1. B2Cl3I3 (Pm), at 1.5 GPa: rVV10 calculated smallest direct gap 2.649 eV
2. MnSnF$_6$ (Fm-3m): TPSS (remark: not the ground state) largest local magnetic moment (spin contribution) 4.591 Bohr magnetons
3. CaMgVI6 (P312), +2% biaxial strain in the (0001) plane: TM magnetic moment per atom 0.33 Bohr magnetons per atom
4. Heusler ScPd2Sn (Fm-3m), +2% uniaxial strain along [001]: GGA-PBEsol phonon contribution to the basal-plane electrical resistivity at room temperature 54.90 uOhm cm, phonon-induced electrical resistivity in the c direction at room temperature 50.83 uOhm cm, electron-phonon coupling constant λ 0.768, mean free path of electrons at room temperature 3.282 nm; vs expt.: unstrained ScPd2Sn (Fm-3m): electron–phonon coupling constant = 0.52 (polycrystal, by McMillan's formula, inverted McMillan formula from Tc and the Debye temperature); unstrained ScPd2Sn (Fm-3m): resistivity = 86.38 μΩ cm (polycrystal, 300 K, ac van der Pauw four-probe)